Computed values

[DFT (PBEsol)] merenskyite (PdTe2), under an applied pressure of 1 GPa: θD^el = 229.8 K; vs measured: PdTe2 (CdI2-type 1T, P-3m1) at ambient pressure: Debye temperature = 207 K (single crystal, calorimetric, specific heat)
[DFT-LDA] hcp Na: θD^el = 176.9 K; vs measured: Debye temperature = 159 K (hcp, calorimetric)
[PET-OMAD-S (machine-learned potential)] Y3TiN4 in #221: θD^el = 678.1 K
[r2SCAN meta-GGA] WPtGe2 in #225: θD^el = 297.3 K
[DFT (PBEsol)] γ-MoC in #187, under an applied pressure of 5 GPa: θD^el = 833.0 K; vs measured: MoC (phase not stated) at ambient pressure: Debye temperature = 620 K
[DFT-LDA] stishovite (SiO2), under an applied pressure of 16 GPa: θD^el = 1221 K; vs measured: SiO2 (stishovite, P42/mnm) at ambient pressure: Debye temperature = 1152 K (298 K)
[PBEsol+D3(BJ)] Sr6SnPbO2 in Fm-3m: θD^el = 311.7 K
[DFT (PBEsol)] CdSe in #194: θD^el = 164.1 K; vs measured: CdSe (P63mc): Debye temperature = 180 K
[DFT (PBEsol)] Li4SeS in #166, (1+1) SL: θD^el = 460.5 K
[DFT (PBEsol)] NiAs-type TiAs in #194: θD^el = 436.8 K
[DFT (PBEsol)] TaRuRhAl in #99: θD^el = 387.4 K
[DFT (PBEsol)] B2 YAu in #221: θD^el = 207.5 K